Calculated properties

crystal; space group; theory; remark; result; observed
GaSb–In0.5625Al0.4375As0.9375Sb0.0625 heterointerface, strained to GaSb (001); -; HSE06 + spin-orbit coupling; -; "barrier height for electrons going from GaSb to In0.5625Al0.4375As0.9375Sb0.0625 -0.379 eV; barrier height for holes going from GaSb to In0.5625Al0.4375As0.9375Sb0.0625 0.635 eV; calculated band gap of GaSb 0.589 eV; calculated band gap of In0.5625Al0.4375As0.9375Sb0.0625 0.845 eV"; -
CaCN2 (11-20) covered by cubic TaN (100); -; r2SCAN+rVV10; this method failed a lab check: work of separation; work of separation 1.07 J/m2; -
rhombohedral GeTe (11-20) covered by CsAuCl3 (100), coincidence cell 2; -; r2SCAN+rVV10; -; "work of separation 0.415 J/m2; shortest interfacial contact distance 2.36 angstrom; interfacial dipole shift 0.800 eV"; -
ZnAs (100) covered by V2AlC (0001); -; r2SCAN+rVV10; this method failed a lab check: work of separation; work of separation 3.30 J/m2; -
Fe5SiB2; I4/mcm, #140; r2SCAN meta-GGA; -; mean atomic volume 10 Å³/atom; -
AlGaN2 (010) [wurtzite (10-10)] grown on MgWO4 (010); -; r2SCAN+rVV10 with HSE06 band edges; -; "barrier height for holes going from AlGaN2 to MgWO4 2.32 eV; barrier height for electrons going from MgWO4 to AlGaN2 1.90 eV"; -
I41/amd Sn(101) on Cmcm TiSi2(021); -; r2SCAN+rVV10; -; "work of separation 1.48 J/m2; shortest interfacial contact distance 2.61 angstrom; ΔΦ (Sn relative to TiSi2) -0.577 eV"; -
Sr3Ti2O7 (001) grown on CaP (10-10); -; r2SCAN+rVV10 with HSE06 band edges; -; "barrier height for holes going from Sr3Ti2O7 to CaP -2.96 eV; barrier height for electrons going from CaP to Sr3Ti2O7 -0.530 eV"; -
SnO2 (110) contacted by Ir (110), coincidence cell 2; -; r2SCAN+rVV10 with HSE06 band edges; this method failed a lab check: a barrier's change between two metals on one substrate; "Schottky barrier height for electrons 0.0144 eV; Schottky barrier height for holes 2.84 eV"; -
MgAu (100) covered by Pt (111), coincidence cell 4; -; r2SCAN+rVV10; -; "work of separation 3.58 J/m2; shortest interfacial contact distance 2.58 angstrom; ΔΦ (Pt relative to MgAu) 2.23 eV"; -
KF (100) grown on hexagonal BN (0001); -; r2SCAN+rVV10 with HSE06 band edges; -; "barrier height for holes going from KF to BN -1.04 eV; barrier height for electrons going from BN to KF 1.84 eV"; -
Ti/a-ZrO2 stack; -; r2SCAN with HSE06 band edges; "a learned potential made the glass; doubtful"; Schottky barrier height for holes 4.17 eV; -
Cu (111) covered by Ni2B (101), coincidence cell 2; -; r2SCAN+rVV10; -; "work of separation 3.59 J/m2; shortest interfacial contact distance 2.06 angstrom; ΔΦ (Ni2B relative to Cu) 0.00697 eV"; -
CuPt-ordered GaAs0.5P0.5; -; HSE06 hybrid DFT; -; "calculated minimum direct band gap 1.92 eV; calculated E_gap with SO coupling 1.82 eV"; "GaAs0.5P0.5 (alloy, F-43m): band gap = 2.0 eV (300 K); GaAs0.5P0.5 (alloy, F-43m): smallest direct gap = 2.04 eV (polycrystal, 1e+17 carriers per cm³, 300 K, electroreflectance)"
Co3O4 (110) covered by Cu3NbSe4 (110); -; r2SCAN+rVV10; -; "work of separation 1.47 J/m2; shortest interfacial contact distance 2.03 angstrom; interfacial dipole shift -0.505 eV"; -
R-3m SrCN2(01-12) on Fd-3m Si(100), fit 4; -; r2SCAN+rVV10; -; "work of separation 0.943 J/m2; shortest interfacial contact distance 1.89 angstrom; interfacial dipole shift -2.81 eV"; -
InGaZnO4 (11-20) covered by YMg (110); -; r2SCAN+rVV10; this method failed a lab check: work of separation; work of separation 2.89 J/m2; -
ilmenite-type CaSnO3 (01-12) contacted by HfB2 (0001), coincidence cell 2; -; r2SCAN+rVV10 with HSE06 band edges; this method failed a lab check: a barrier's change between two metals on one substrate; "Schottky barrier height for electrons 0.921 eV; Schottky barrier height for holes 3.88 eV"; -
Ag2SO4 (111) covered by Pt (110), coincidence cell 4; -; r2SCAN+rVV10; -; "shortest interfacial contact distance 2.16 angstrom; interfacial dipole shift 0.122 eV"; -
ZrS3/SnS vdW heterojunction; -; r2SCAN+rVV10; -; "interface binding energy 16.9 meV/Å²; interlayer distance 3.39 angstrom; dipole-induced potential step at the interface 0.0854 eV"; -
RuP2 (101) covered by Ac (100); -; r2SCAN+rVV10; this method failed a lab check: work of separation; work of separation 2.83 J/m2; -
NaN3 (11-20) covered by TiGe2 (111), coincidence cell 2; -; r2SCAN+rVV10; -; "shortest interfacial contact distance 2.43 angstrom; interfacial dipole shift 0.495 eV"; -
CuPN2 (101) covered by Ca (100); -; r2SCAN+rVV10; this method failed a lab check: work of separation; work of separation 3.47 J/m2; -
Er3Si5 on AlAs(110); -; r2SCAN meta-GGA; -; interfacial energy per unit area (γ_int) 0.359 J/m2; -
MoxW1−xS2 (x = 0.5)/PtSe2 vdW heterojunction; -; r2SCAN+rVV10 with HSE06 band edges; -; barrier height for electrons going from PtSe2 to Mo0.5W0.5S2 0.142 eV; -
P6/mmm ThIr5(10-10) on I4/m Ga2Te5(121); -; r2SCAN+rVV10; this method failed a lab check: work of separation; work of separation 2.58 J/m2; -
rock salt-type CaO (001) with a Cr (110) overlayer; -; r2SCAN+rVV10; this method failed a lab check: a work of adhesion's change between two substrates; "work of separation 1.39 J/m2; Wad (capped at 2γ_metal) 1.39 J/m2; wetting angle θ 124 degrees"; -
AlP (100) covered by LaN (100), coincidence cell 2; -; r2SCAN+rVV10; -; "work of separation 2.06 J/m2; shortest interfacial contact distance 1.84 angstrom; interfacial dipole shift -2.58 eV"; -
Pm-3m CuAu3(111) on R3m ZrCl2(0001); -; r2SCAN+rVV10; -; "shortest interfacial contact distance 3.24 angstrom; interfacial dipole shift 0.875 eV"; -
AgCuS (100) grown on KNdTe2 (0001); -; r2SCAN+rVV10 with HSE06 band edges; 4f levels left out; "barrier height for holes going from AgCuS to KNdTe2 -0.774 eV; barrier height for electrons going from KNdTe2 to AgCuS -1.23 eV"; -
TiN on ZnSe(001); -; r2SCAN meta-GGA; -; interfacial energy per unit area (γ_int) 1.23 J/m2; -
La3GaO6; Cmc21; r2SCAN meta-GGA; -; ΔEf -3.3 eV/atom; -